First-principles data

We ran DFT-PBEsol on CaMgIn in No. 139 and found that its D(E) averaged from about 0.4 eV below to about 0.4 eV above EF is 0.680 states/eV per atom.
We ran HISS on the (100) surface of La3Mn2N5 in No. 71 (slab thickness = 7.2 Å) (remark: not the ground state) and found that its highest spin moment of any atom is 3.252 μ_B.
When the (001) surface of Mg6Pt5Ag in No. 10 (slab thickness = 6.8 Å) is calculated with DFT-r2SCAN (remark: doubtful), the D(E) averaged from about 0.2 eV below to about 0.2 eV above EF is 0.294 states/eV per atom.
We ran r2SCAN+rVV10 on CoPS in No. 31 and found that its ΔEf is -0.69 eV atom⁻¹.
When a neutral Br vacancy defect (Vac_Br) (site 3 of 3) in Cs5Nb2S4Br9 in No. 71 (40-site supercell) is calculated with DFT-PBEsol, the computed largest energy gap near the Fermi level is 1.281 eV and the computed energy gap between occupied and unoccupied states is 0.259 eV.
We ran r2SCAN+D3(BJ) on an Ir-for-Nb substitution (Ir_Nb) (site 1 of 3) in NbSe2 in No. 187 (1-in-12 replacement) and found that its D(E) averaged from about 0.4 eV below to about 0.4 eV above EF is 0.644 states/eV per atom.
We ran HISS on Ga2Te5 in No. 36 and found that its computed band gap Eg is 1.40 eV. In the lab, Ga2Te5 (I4/m) shows a smallest direct gap of 1.36 eV (film, optical absorption corrected for scattering).
When the (110) surface of Ti2VCN2 in No. 139 (slab thickness = 8.3 Å) is calculated with DFT-HSE06, the D(E) averaged from about 0.2 eV below to about 0.2 eV above EF is 0.328 states/eV per atom.